Crystal; Symmetry; System; Functional; Remark; Result; experiment
CaGa2Te4 (calcium gallium telluride); Cccm, no. 66; -; HSE; -; computed least direct gap 1.22 eV; -
TiSn2O4 (titanium tin oxide); P42/mbc, no. 135; -; r²SCAN; -; computed least direct gap 1.28 eV; band gap 1.5 eV (powder, surface photovoltage spectroscopy)
Y4InN3 (yttrium indium nitride); P63/mmc, no. 194; (10-13) surface plane; r2SCAN+rVV10; perhaps lowered by a distortion; surface energy 1.7 J/m2; -
intermetallic Co13Ir2; P-1, no. 2; (1 1 -2) surface plane; r²SCAN; -; surface energy 2.3 J/m2; -
intermetallic TiMoTc; Cmcm, no. 63; (1 0 1) surface plane; r2SCAN+rVV10; -; surface energy 3.4 J/m2; -
Zn3AlAsS3; R3m, no. 160; neutral missing sulfur atom (v_S), S-rich conditions; r²SCAN; -; formation energy 3.9 eV; -
Cu16Zn7FeSn8S32; I-4, no. 82; -; r²SCAN; -; "density 4.59 g/cm³; energy above competing phases 5 meV/atom; cohesive energy 3.65 eV/atom"; -
ordered AgIn0.125Ga0.875TeS; P1, no. 1; -; HSEsol; -; volume 25 Å³/atom; -
thorium nitride iodide (ThNI); R-3m, no. 166; -; r2SCAN+D4; -; magnetic moment 0.0 μB/atom; -
RhSe2Cl7; P21/c, no. 14; -; DD-r2SCANH with spin-orbit coupling; -; computed band gap 4.1 eV; -
Ca4Zr4Ge7RuO28; P1, no. 1; -; r²SCAN; -; magnetic moment 0.0 μB/atom; -
NaAlSe2 (sodium aluminum selenide); I4/mcm, no. 140; -; HSE; -; volume 23 Å³/atom; NaAlSe2 (C2/c): volume 24.88 Å³/atom (diffraction)